First-principles data

Formula	Space group	Theory	Remark	Result	lab value
La2YAs2	P4/mbm	r2SCAN+rVV10	-	average Bader volume of La 24.0 Å3; average Bader volume of Y 24.7 Å3; average Bader volume of As 31.4 Å3	-
rhombohedral CrGe₂Rh₄	R-3m, no. 166	r²SCAN	-	average Bader charge of Cr 1.01 e; average Bader charge of Rh -0.46 e; average Bader charge of Ge 0.41 e	-
In2TeO6	P42/mnm	r2SCAN shifted to the HSE06 gap	-	long-wavelength index of refraction 1.95; ion-clamped dielectric constant 3.80; real part of the complex refractive index at 589 nm 2.00; birefringence in the long-wavelength limit 0.069; birefringence at 589 nm 0.062; threshold energy for direct absorption of 1 per micrometer 3.23 eV	-
monoclinic CaZn₂(AsO₄)₂·4H₂O	Pc, no. 7	r²SCAN	-	calculated bandgap 4.0 eV	-
orthorhombic As₂Ca₂Hg	Cmc2₁, no. 36	r2SCAN+rVV10	-	effective mass of electrons along the crystallographic b axis 0.14 m_e; electron effective mass along c 0.15 m_e; electron effective mass along [100] 0.16 m_e	-
monoclinic As₆BaPt₄	C2/c, no. 15	r²SCAN	-	electron effective mass in a direction tilted 13 degrees from the perpendicular to the ab plane 0.16 m_e; effective mass of electrons along the crystallographic b axis 0.38 m_e; effective electron mass at 13° to the a direction 0.69 m_e	-
triclinic CoPdSe₃	P-1, no. 2	r²SCAN	-	V/N 19 Å³ per atom	-
monoclinic AgBa₂Zn₂	C2/m, no. 12	r²SCAN	metallic, and in good metals electrons carry most of the heat	bulk/shear modulus ratio 3.45; longitudinal sound velocity v_L 2.57 km s⁻¹; S-wave velocity V_S 1.18 km s⁻¹; average sound speed v_avg 1.32 km s⁻¹; characteristic Debye temperature Θ 125 K; minimum lattice thermal conductivity κ_min 0.27 W/m·K	-
Zr4AlSnC2	P-6m2	r²SCAN	-	lightness in the CIE L*a*b* color space 73; a* 1; CIELAB b* -1; CIELAB chroma C* 1	-
tetragonal CuGa₄Zn	I4/mcm, no. 140	r²SCAN	metallic, and in good metals electrons carry most of the heat	bulk/shear modulus ratio 1.94; longitudinal sound velocity v_L 4.42 km s⁻¹; S-wave velocity V_S 2.44 km s⁻¹; average sound speed v_avg 2.72 km s⁻¹; characteristic Debye temperature Θ 321 K; minimum lattice thermal conductivity κ_min 0.82 W/m·K	-
trigonal As₂Cu₃Pd₄	P-3m1, no. 164	r²SCAN	-	D(E_F) 0.31 per eV per atom	-
tetragonal C₂La₃N₃Rh₂	I4/mmm, no. 139	r²SCAN	-	N_5d(E_F) of La in states/(eV·La atom) 0.30; N_4f(E_F) of La in states/(eV·La atom) 0.053; N_4d(E_F) of Rh in states/(eV·Rh atom) 0.30; N_2p(E_F) of C in states/(eV·C atom) 0.11; N_2p(E_F) of N in states/(eV·N atom) 0.053	-
tetragonal AsGaPt₅	P4/mmm, no. 123	r²SCAN	-	elastic constant C11 281 GPa; elastic constant C12 198 GPa; elastic constant C13 181 GPa; elastic constant C33 270 GPa; elastic constant C44 75.2 GPa; elastic constant C66 110 GPa	-
tetragonal CuFeO₃SSr₂	P4/nmm, no. 129	HSE	-	calculated bandgap 2.5 eV	-
triclinic CrKO₃Rb	P-1, no. 2	r2SCAN+U	-	first-neighbor distance r(Cr–O) 1.74 angstrom; first-neighbor distance r(K–O) 2.63 angstrom; first-neighbor distance r(Rb–O) 2.82 angstrom	-
monoclinic Ag₂Br₂IRb	P2₁/m, no. 11	r2SCAN+rVV10	-	shear modulus μ 6.2 GPa; Young's modulus 16.2 GPa; Poisson's ratio 0.31; D_calc 5.08 g/cm3; modulus of hydrostatic compression 13.5 GPa; A^U 0.48	-
hexagonal InSn₃Zr₅	P6₃/mcm, no. 193	r²SCAN	-	ε_2 at 3 eV excluding the intraband (Drude) term 14; ε_2 at 5 eV excluding the intraband (Drude) term 11	-
LaSc(PO4)2	P-3m1	r²SCAN	-	average Bader volume of La 18.4 Å3; average Bader volume of Sc 8.4 Å3; average Bader volume of P 2.7 Å3; average Bader volume of O 15.6 Å3	-
orthorhombic BaCuLaSe₃	Cmcm, no. 63	r2SCAN+rVV10	-	electron DOS mass m_de 0.68 m_e; effective density of states in the conduction band at 300 K 1.4e+19 cm^-3; energy difference between the first and second conduction bands 0.44 eV; hole effective mass m_h* 1.2 m_e; m_h* (DOS) 1.3 m_e; effective density of states in the valence band at 300 K 3.6e+19 cm^-3	-
tetragonal Ca₅Cu₃	I4/mcm, no. 140	r²SCAN	-	number of interstitial electrons per formula unit 0.04	-
tetragonal Cs₂KO₄Re	I-4, no. 82	r²SCAN	-	calculated bandgap 2.0 eV	-
orthorhombic C₂H₂ClN₃	Pca2₁, no. 29	r2SCAN+rVV10	-	average Bader charge of C 1.15 e; average Bader charge of H 0.36 e; average Bader charge of N -0.95 e; average Bader charge of Cl -0.17 e	-
monoclinic Co₃H₈N₂₂	P2₁/c, no. 14	r²SCAN	-	effective mass of electrons along the crystallographic b axis 6.6 m_e; effective electron mass at 9° to the c direction 9.2 m_e; m_e* at 9° from the (100) plane normal 49 m_e	-
triclinic C₈H₉BrOS	P-1, no. 2	r2SCAN+rVV10	-	V/N 10 Å³ per atom	volume 10.85 Å³/atom (296 K, diffraction)
CrFe	P4/nmm	r²SCAN	-	abs. cross section per particle volume (small sphere in water, 400–700 nm) 10 μm²/μm³; abs. cross section per particle volume (small sphere in water, 700–1350 nm) 3.9 μm²/μm³	-
tetragonal Cu₄S₂SeTe	I-4, no. 82	r²SCAN	metallic, and in good metals electrons carry most of the heat	bulk/shear modulus ratio 5.94; longitudinal sound velocity v_L 4.21 km s⁻¹; S-wave velocity V_S 1.56 km s⁻¹; average sound speed v_avg 1.77 km s⁻¹; characteristic Debye temperature Θ 195 K; minimum lattice thermal conductivity κ_min 0.56 W/m·K	-
monoclinic Cu₂Li₂Se₄Th	C2/m, no. 12	r²SCAN	-	V/N 22 Å³ per atom	-
tetragonal PdPtZnZr	I-4m2, no. 119	r²SCAN	-	E_f -0.8 eV per atom	-
CaFe2O4-type BaLa₂O₄	-	r²SCAN	-	2p orbital population per O atom (occupied states) 4.9; band center ε_2p − E_VBM of occupied O states -1.12 eV	-
orthorhombic Cl₃CuFTl₂	Immm, no. 71	r2SCAN+U	-	first-neighbor distance r(Cu–F) 1.94 angstrom; first-neighbor distance r(Cu–Cl) 2.33 angstrom; first-neighbor distance r(Tl–Cl) 3.06 angstrom	-
CdCoCl4	C2/m	r2SCAN+U+rVV10	-	zz component of the Cd electric-field-gradient tensor in its principal axis system 2.96 ×10²¹ V/m²; asymmetry parameter of the electric field gradient at Cd 0.80; zz component of the Co electric-field-gradient tensor in its principal axis system 8.69 ×10²¹ V/m²; asymmetry parameter of the electric field gradient at Co 0.10; modulus of the cobalt nuclear quadrupole coupling e²Qq/h 88.3 MHz; highest Co NQR frequency 18.9 MHz	-
monoclinic CrSe₆V₂	C2/m, no. 12	r2SCAN+rVV10	-	elastic constant C11 45.7 GPa; elastic constant C12 20.0 GPa; elastic constant C13 36.2 GPa; elastic constant C22 117 GPa; elastic constant C23 21.2 GPa; elastic constant C33 63.9 GPa	-